DFT results

compound	space group	case	method	remark	result	lab value
Al₂InYO₆	#155	(0001)-plane biaxial strain: -3%	GGA-PBE	-	E(ε) − E(0) 29.35 meV atom⁻¹; mean in-plane stress σ∥ (positive = tensile) -15.62 GPa	-
Si3As3N	P63/m	+1.5% biaxial strain in the (0001) plane	r2SCAN meta-GGA	-	E(ε) − E(0) 4.046 meV atom⁻¹; mean in-plane stress σ∥ (positive = tensile) 2.151 GPa	-
PdCoFe₂	#123	(001)-plane biaxial strain: -3%	PET-OMat-S (machine-learned potential)	without LO-TO splitting	highest phonon wavenumber at q = 0 (without LO–TO splitting) 236 1/cm	-
hcp Mg	P63/mmc	-1.6% biaxial strain in the (11-20) plane	vdW-DF-cx	without LO-TO splitting	highest phonon wavenumber at q = 0 (without LO–TO splitting) 245 1/cm	unstrained Mg (hcp, P63/mmc): highest zone-centre phonon = 7.23 THz (290 K, Γ3+ mode, from force-constant fit to measured phonon data)
SnHfSi₂O₈	#119	-0.5% strain applied along the [001] axis	GGA-PBEsol	-	mh* (harmonic average over directions) 2.353 m_0; E(ε) − E(0) 0.338 meV atom⁻¹; uniaxial stress σ (positive in tension) -1.864 GPa	-
FeMnP₂	#31	-	GGA-PBEsol	-	a-axis length 2.947 Å; b-axis length 5.179 Å; unit cell dimension c 5.774 Å; ρ 6.509 g/cc; ⟨dNN⟩ 2.220 Å	-
VNbTaN₃	#38	-	GGA-PBEsol	-	volume 9.9 Å³ per atom	-
NbTaO₅	#107	-	DFT-LDA	-	theoretical band gap Eg 1.11 eV	-
InS	-	2D sheet	MACE-MPA-0+D3(BJ) (machine-learned potential)	-	average in-plane Young's modulus of the sheet 60.39 N/m	-
α-HGaO₂	#62	-	SevenNet-0 (machine-learned potential)	-	volume 8.5 Å³ per atom	volume = 8.19 Å³/atom (diffraction)
MoNb	#10	-	PBE+D2	-	volume 16.8 Å³ per atom	-
TiAsCl	#156	-	PET-OMAD-S+D3(BJ) (machine-learned potential)	-	elastic modulus C44 27.61 GPa	-
CrPtO₂	#12	-	WC	-	magnetization M 0.00 μB per atom	-
Zn₃Cd₃S₅Se	#156	-	WC	-	CBM effective mass 0.12 m_0	-
MgCaAsI	#25	-	SevenNet-0 (machine-learned potential)	-	volume 36.4 Å³ per atom	-
K₂SeBr₆	#225	+1% [110] uniaxial strain, lateral dimensions fixed	r2SCAN meta-GGA	-	theoretical band gap Eg 1.88 eV	-
HfSnO₃	#221	-	HSE06@PBE	-	theoretical Eg (direct) 2.759 eV	-
AuAg9In2	Cmmm	+1.6% uniaxial strain along [100], other dimensions held	r2SCAN+rVV10	-	average DOS within approximately ±0.4 eV of the Fermi level 0.284 states/eV per atom	-
SnCdO2	P4mm	-	DFT-LDA	-	volume 16.2 Å³ per atom	-
ordered FeGe₀.₂₅Si₀.₇₅	#146	-	GGA-PBEsol	-	heat of formation -0.51 eV per atom	-
YScIn2N4	Pm	-1.5% biaxial strain in the (001) plane	r2SCAN meta-GGA	-	a-axis length 5.645 Å; b-axis length 3.289 Å; unit cell dimension c 11.00 Å; ρ 6.915 g/cc; ⟨dNN⟩ 2.300 Å; minimum first-shell coordination distance d_min of In 2.281 Å	-
InGaO3	Cm	-	GGA-PBEsol	-	a-axis length 12.19 Å; b-axis length 3.179 Å; unit cell dimension c 6.434 Å; ρ 6.446 g/cc; ⟨dNN⟩ 1.955 Å; conventional unit cell angle β 106.1 degrees	-
CuAgSc₂	#99	-	AM05	-	average DOS within approximately ±0.2 eV of the Fermi level 1.313 states/eV per atom; average Fermi velocity 1.677 10⁵ m/s	-
CoFeGdGe₂	#119	-	SevenNet-l3i5 (machine-learned potential)	-	volume 16.2 Å³ per atom	-